Calculated properties

DFT-r2SCAN run on Sc3Hf2AlRh6 in Immm finished: N(E) within ~0.4 eV of EF = 0.552 states/eV per atom
r2SCAN+SOC run on Mg2CdSnS4 in R3m (remark: doubtful: it includes the strain energy of another functional's geometry) finished: formation energy per atom = -1.1 eV atom⁻¹
r2SCAN+rVV10 run on Pt3S2Se4 in P3m1 (remark: doubtful: the gap is so narrow that the bands may be crossed or inverted) finished: computed direct gap Eg,dir = 0.618 eV
DFT-HSE06 run on Ca3Ti2O7 in I4/mmm, cell parameters taken from Sr3Ti2O7 finished: computed direct gap Eg,dir = 3.787 eV; vs measured: unstrained Ca3Ti2O7 (Cmc21): band gap = 3.94 eV (single crystal, 300 K, optical absorption)
DFT-r2SCAN run on GaAl2B2As5 in R3m finished: unit-cell edge length a = 3.768 Å, length of lattice vector c = 46.70 Å, ρ_calc = 4.511 g/cc, average nearest-neighbor distance = 2.239 Å
DFT-HSE06 run on Be2LiGaSe4 in I-42m finished: mean atomic volume = 20 Å3/atom
r2SCAN+rVV10 run on Ta2Mo2Se5Te3 in P3m1 finished: computed energy gap = 0.0 eV
r2SCAN+D3(BJ) run on Cd4STe3 in Amm2 finished: mean atomic volume = 32 Å3/atom
WC run on Pb2Zn2Se3Te in R3m (remark: doubtful: it includes the strain energy of another functional's geometry) finished: formation energy per atom = -0.4 eV atom⁻¹
DFT-r2SCAN run on Ta3MoAu2 in Amm2 (remark: doubtful: the cell and its end members may not have kept one structure) finished: ΔH_mix relative to Ta2Au (Fmmm) and Mo2Au (Fmmm) = -39.71 meV per atom
r2SCAN+rVV10 run on Al2Co in P4/mmm finished: N(E) within ~0.4 eV of EF = 0.393 states/eV per atom
MACE-MPA-0 (machine-learned potential) run on Ti4Ta4SiGe3 in Amm2, (100) plane strained biaxially by -1.2% (remark: without LO-TO splitting) finished: top zone-centre optical mode = 362 cm^-1
rSCAN run on Zr3MnO in Pm-3m finished: N(E) within ~0.2 eV of EF = 0.738 states/eV per atom, electron spin polarization in an energy window around EF = -33.10 %, maximum site-projected spin moment = 3.871 μB
RS-DDH run on Cd4HgZnSe6 in P3m1 finished: computed energy gap = 1.1 eV
DFT-r2SCAN run on CuPS3 in P42/mnm, +1.2% uniaxial strain along [001] finished: energy difference ΔE with respect to the unstrained lattice = 0.548 meV per atom, uniaxial stress (tension positive) = 0.709 GPa
SOGGA run on EuMn2P2 in P-3m1 finished: formation energy per atom = -0.8 eV atom⁻¹
r2SCAN+D4 run on K3AlP2 in Ibam, (001) plane strained biaxially by +2.4% finished: lowest zone-centre optic mode frequency (negative when imaginary) = 62.77 cm^-1
vdW-DF-cx run on infinite-layer SrCuO2 in P4/mmm, sheared by +4.5% between the [110] and [001] axes finished: lowest zone-centre optic mode frequency (negative when imaginary) = 140.8 cm^-1
PET-MAD-S 1.6 (machine-learned potential) run on In4GaP4Sb in Imm2, at 4.5 GPa finished: mean atomic volume = 25 Å3/atom
r2SCAN+D3(BJ) run on Ta6Te3S in Amm2 finished: lowest zone-centre optic mode frequency (negative when imaginary) = 48.55 cm^-1
MGGAC run on KInS2 in R3m, cell parameters taken from TlInS2 finished: computed energy gap = 3.1 eV
DFT-r2SCAN run on Mg2ZnO3 in I4/mmm, at 8 GPa finished: mean atomic volume = 9 Å3/atom
BEEF-vdW run on MoWF10 in P-1 finished: maximum site-projected spin moment = 1.159 μB
LDA+SOC run on Na2MgSiTe4 in I-42m (remark: without LO-TO splitting) finished: top zone-centre optical mode = 343 cm^-1
DFT-HSE06 run on TiZnIn2 in P4/mmm finished: N(E) within ~0.2 eV of EF = 0.270 states/eV per atom, mean Fermi speed = 7.180 10⁵ m/s
mBEEF run on CsGaCdBr6 in P312 finished: formation energy per atom = -1.2 eV atom⁻¹
PET-OMAD-S (machine-learned potential) run on La4Ti3O12 in R-3, (0001) plane strained biaxially by +1.5% (remark: doubtful: the cells may differ in a second way, such as a distortion that only some of them made, so their differences needn't come from the stated change) finished: mean atomic volume = 13 Å3/atom; vs measured: unstrained La4Ti3O12 (R-3): volume = 12.33 Å³/atom (diffraction)
DFT-r2SCAN run on Mg2Ge (magnesium germanide) in P-62m finished: mean atomic volume = 20 Å3/atom
optB86b-vdW run on BiGaSO6 in P312 finished: effective mass of electrons = 0.72 m₀
rev-vdW-DF2 run on Sn2SSe3 in Pmn21 finished: formation energy per atom = -0.3 eV atom⁻¹
PET-MAD-S 1.6 (machine-learned potential) run on CuAgHgSnS4 in I-4, +2.25% biaxial strain parallel to (001), zero out-of-plane strain finished: energy difference ΔE with respect to the unstrained lattice = 9.076 meV per atom, mean in-plane normal stress in the tension-positive convention = 2.690 GPa
DFT-r2SCAN run on Rb2KTcO4 in I-4, at 10 GPa finished: volume change = -18.54 %